First-principles data

DFT (LDA) run on monoclinic InGa₅P₃Sb₃ (Cm, No. 8) finished: theoretical band gap = 0.00 eV
PBE+D3(BJ) run on Si2N2O (Cmc21) finished: theoretical band gap = 6.01 eV
DFT-PBEsol run on trigonal Al₂NP (P3m1, No. 156), under biaxial strain of -2.4% in the (0001) plane finished: theoretical band gap = 0.00 eV
HSE03 run on monoclinic CSi₂O₆ (C2, No. 5) finished: theoretical band gap = 8.08 eV
HSEsol run on rhombohedral InAlO₃ (R32, No. 155) finished: theoretical band gap = 3.86 eV
DFT-PBEsol run on tetragonal LaInN₂ (P4/mmm, No. 123), at a pressure of 6 GPa finished: theoretical band gap = 0.00 eV
BLYP run on orthorhombic Fe₂CoCu (Cmcm, No. 63) finished: theoretical band gap = 0.00 eV
HSEsol run on Pt₃Ge₅S₃Se₅, two-dimensional (2D) nanosheet finished: theoretical band gap = 0.00 eV
DFT-r2SCAN run on rhombohedral GaAlO₃ (R-3c, No. 167), using the InAlO₃ cell parameters finished: theoretical band gap = 2.69 eV [experiment: GaAlO3 (alloy, R-3c): band gap 6.45 eV (film, XPS energy-loss onset)]
mBJ run on PbGe4Se3Te2 (R3m) finished: theoretical band gap = 0.53 eV
rSCAN run on C (Fd-3m) finished: theoretical band gap = 4.38 eV [experiment: band gap 5.4 eV (diamond, 300 K)]
DFT-PBEsol run on PdAu (R-3m), +1% biaxial strain in the (0001) plane, other dimensions held finished: theoretical band gap = 0.00 eV
DFT-PBE run on hexagonal Mn₂SeTe (P-6m2, No. 187), under biaxial strain of +0.5% in the (11-20) plane finished: theoretical band gap = 0.00 eV [experiment: Mn2SeTe (alloy, P63mc): band gap 2.7 eV (film, UV-visible optical transmission)]
DFT-PBEsol run on ZrRuSi (P-62m), -3% biaxial strain in the (0001) plane, other dimensions held finished: theoretical band gap = 0.00 eV [experiment: unstrained ZrRuSi (Fe2P type, P-62m): band gap 0 eV (a metal, no gap)]
DFT-PBE run on tetragonal Ta₂NbCo₉ (P4/mmm, No. 123), at a pressure of 10 GPa finished: theoretical band gap = 0.00 eV
DFT-PBE run on GaN, two-dimensional (2D) nanosheet finished: theoretical band gap = 2.16 eV
HSE06@PBE run on Ga2CS (R3m), +1% uniaxial strain along [0001] finished: theoretical band gap = 1.69 eV
DFT-HSE06 run on orthorhombic KLaTi₂O₆ (Amm2, No. 38), under biaxial strain of +1% in the (001) plane finished: theoretical band gap = 3.35 eV
HSE06@PBE run on La3YO6 (Cm) finished: theoretical band gap = 5.74 eV
DFT-HSE06 run on monoclinic AuSbBr₄ (P2/m, No. 10), at a pressure of 1 GPa finished: theoretical band gap = 1.39 eV
revPBE run on GaVCGe (P3m1), at 4.5 GPa finished: theoretical band gap = 0.00 eV
r2SCAN+rVV10 run on Ge2SbGaTe5 (P3m1), +1.5% biaxial strain in the (0001) plane, other dimensions held finished: theoretical band gap = 0.00 eV
DFT-r2SCAN run on hexagonal LaRu₃Si₂ (P6/mmm, No. 191), at a pressure of 8 GPa (remark: doubtful: it relaxed to a cell whose proportions differ from the given one's by over 8%) finished: theoretical band gap = 0.00 eV [experiment: LaRu3Si2 (phase not stated) at ambient pressure: band gap 0 eV (a metal, no gap)]
DFT (LDA) run on rhombohedral MgS (R3m, No. 160) finished: theoretical band gap = 3.34 eV